Simulation summary

With GGA-PBEsol, we obtain for GdCoNi₄ (space group Cmmm, No. 65) a formation energy of -0.25 eV per atom.
With HSE, we obtain for the (11-20) surface of Cd2SSe (space group P3m1) (6.4 Å film) a computed smallest direct gap of 2.770 eV.
Calculations on Hf2ZrTaSi8 (space group C222) with r²SCAN (remark: doubtful: it includes the strain energy of another functional's geometry) yield a formation energy of -0.48 eV per atom.
With PET-MAD-S 1.6 (machine-learned potential), we obtain for Sc₃CuRu₂ (space group P3̄m1, No. 164) a bulk modulus of 118 GPa.
Calculations on Sb₄SSe₂Te₃ (space group Cm, No. 8) with PET-MAD-S 1.6+D3(BJ) (machine-learned potential) yield a volume of 29.6 Å³ per atom.
Calculations on a (112̄0)-oriented surface of InNbSi₂ (space group R3m, No. 160) (3.4 Å film) with GGA-PBEsol (remark: doubtful) yield a density of states within about 0.2 eV of the Fermi level of 0.406 states/eV per atom.
With GGA-PBE, we obtain for the S_Sb defect (next to 2 Al, 1 Ga and 1 In) in InGaAl₂As₂Sb₂ (space group Pm, No. 6) (under +1.2% of biaxial strain in the (001) plane (on the ordered crystal's own axes), 12.5% S) a lattice constant a of 7.405 Å, a lattice constant b of 4.358 Å, a lattice constant c of 7.550 Å, a mean distance from the doped site to its 4 nearest neighbours of 2.610 Å and a change in volume per atom of -0.658 %.
With GGA-PBEsol, we obtain for a thin film exposing the (001) face of Sc₂InN₃ (about 10 Å thick ({110} on the underlying cubic axes), with Al for the outermost Sc) an ionization potential of 4.86 eV.
With r²SCAN+D3(BJ), we obtain for MnBi2Te4 (space group R-3m) a largest spin moment on one atom of 4.379 μB. Experiment gives MnBi2Te4 (R-3m) an ordered moment of 4.04 μB (for Mn, 10 K, neutron powder diffraction).
With r²SCAN+rVV10, we obtain for a (100)-oriented surface of LaFeSi (space group P4/nmm, No. 129) (4.0 Å film) a work function of 2.88 eV. As measured, LaFeSi (P4/nmm) has a work function of 3.2 eV (powder).
Calculations on a (100)-oriented surface of TiMo (space group Cmmm, No. 65) (7.9 Å film) with PBE+rVV10L (remark: doubtful: it includes the strain energy of another functional's geometry) yield a surface energy of 2.70 J/m².
With vdW-DF-cx, we obtain for a (112̄0)-oriented surface of TiRh (space group R3̄m, No. 166) (10.2 Å film) a density of states within about 0.2 eV of the Fermi level of 1.064 states/eV per atom.
Calculations on a neutral Sb-on-Sn antisite in rock-salt SnSb (space group Fm-3m) (32-atom cell) with GGA-PBEsol yield a density of states within about 0.4 eV of the Fermi level of 0.469 states/eV per atom.
Calculations on the F_O defect (next to 1 Nb and 2 V) in Nb₂WVO₈ (space group P2/m, No. 10) (12.5% F) with GGA-PBE (remark: doubtful: the cell's symmetry or starting geometry may have kept it from a lower structure) yield a density of states within about 0.4 eV of the Fermi level of 0.430 states/eV per atom, a spin polarisation near the Fermi level of 23.72 %, a net spin moment of the cell of 1.715 μB and a largest spin moment on one atom of 1.532 μB.
Calculations on a (001)-oriented surface of rock-salt HfN (20.4 Å film) with GGA-PBEsol (remark: doubtful: it includes the strain energy of another functional's geometry) yield a surface energy of 1.67 J/m².
With rev-vdW-DF2, we obtain for the Pb_Bi defect in demicheleite-(I) (BiSI) (1 in 8) a substitution energy of 0.67 eV.
With GGA-PBE, we obtain for Cu₃AgIn₄S₈ (space group C2, No. 5) (remark: doubtful: it includes the strain energy of another functional's geometry) an energy of mixing from AgInS2 and CuInS2 in the Ama2 structure of 2.493 meV/atom.
Calculations on α-Sn (space group Fd3̄m, No. 227) with GGA-PBEsol yield a density of states within about 0.4 eV of the Fermi level of 0.086 states/eV per atom.
With LDA, we obtain for a (001)-oriented surface of beta-FeB (space group Pnma, No. 62) (7.9 Å film) (remark: doubtful: it includes the strain energy of another functional's geometry) a surface energy of 3.73 J/m².
With GGA-PBEsol, we obtain for a thin film exposing the (110) face of HfNiSi (about 10 Å thick (on the ordered crystal's own axes)) a lattice constant a of 4.045 Å, a lattice constant b of 5.720 Å, a mean distance to the nearest neighbour of 2.405 Å and a height between the outermost atoms of 8.162 Å.
Calculations on SiGeC2 (space group Cm) with PET-OMat-S (machine-learned potential) yield a formation energy of 0.06 eV per atom.
With MACE-MPA-0 (machine-learned potential), we obtain for B substituting for C (site 2 of 3) in SnC (space group P63mc) (1 in 24) a substitution energy of -0.59 eV.
With GGA-PBEsol, we obtain for InGaS₃ (space group R3c, No. 161) an elastic constant C13 of 53.85 GPa, an elastic constant C33 of 128.0 GPa, an elastic constant C44 of 19.54 GPa, a Poisson's ratio (Hill average) of 0.358, a longitudinal speed of sound in a polycrystal of 5.124 km/s and a transverse speed of sound in a polycrystal of 2.407 km/s.
Calculations on the Ag_Li defect in Li (space group P3̄m1, No. 164) (1 in 72) with GGA-PBEsol yield a density of states within about 0.4 eV of the Fermi level of 0.464 states/eV per atom.
Calculations on Ge2Sc2SeTe4 (space group Cm) with rSCAN (remark: doubtful: it includes the strain energy of another functional's geometry) yield a formation energy of -0.83 eV per atom.
With PBE+D3(BJ), we obtain for a free-standing 2D crystal of WSSe (space group P3̄m1, No. 164) (2 layers) a cleavage energy of 0.62 J/m².
With rev-vdW-DF2, we obtain for AgBiOCl₂ (space group Cmcm, No. 63) (remark: doubtful: differences from other cells or methods may come from unequal k-meshes, smearings or other settings) a mean electron effective mass of 0.44 electron masses.
Calculations on WSi3C4 (space group P-43m) with GGA-PBE yield a volume of 11.6 Å³ per atom.
Calculations on ZnTe (space group F-43m) with GGA-PBEsol (remark: doubtful) yield a mean electronic relative permittivity of 9.136 and a long-wavelength refractive index (mean over directions) of 3.023. Experiment gives it an electronic permittivity of 7.3 (zincblende) and a refractive index of 3.01 (cubic, point group -43m, single crystal, at 616 nm).
With GGA-PBE, we obtain for a (110)-oriented surface of TiWRh₂ (space group P4/mmm, No. 123) (3.9 Å film) a surface energy of 2.30 J/m².
Calculations on the neutral Zn_Cd defect (site 2 of 3) in CdZnSeTe (space group Cm, No. 8) (24-atom cell, from the pure elements) with r²SCAN yield a formation energy of 0.03 eV.
With SCAN, we obtain for a (111)-oriented surface of CaCl₂ (space group Fm3̄m, No. 225) (15.3 Å film) an electron affinity of 2.13 eV.